formula, space group, case, method, mean atomic volume [A^3/atom], expt.
Hg2OS, P3, -, r2SCAN+rVV10, 23, -
MnF2, P-6m2, -, r2SCAN+U, 15, MnF2 (P42/mnm): volume 13.11 Å³/atom (diffraction)
WMoO5, P21/c, -, r2SCAN+rVV10, 12, -
Ga3TiO6, C2/m, -, r2SCAN+U+rVV10, 12, -
Cr2MnGe, Fm-3m, treated as non-magnetic, DFT (r2SCAN), 12, -
RhSCl, F-43m, -, DFT (r2SCAN), 21, -
Mo3Ga2C2, P-6m2, treated as non-magnetic, DFT (r2SCAN), 13, -
rocksalt LiF, -, -, r2SCAN0, 8, volume 8.17 Å³/atom (diffraction)
Al2SnAs2, Amm2, -, r2SCAN+rVV10, 24, -
CrMn2Co3B3, Pmma, -, DFT (r2SCAN), 9, -
Ni10Co7Fe6Si7O40, Cm, -, DFT (r2SCAN), 10, -
Mn2NF, P-3m1, -, DFT (r2SCAN), 13, -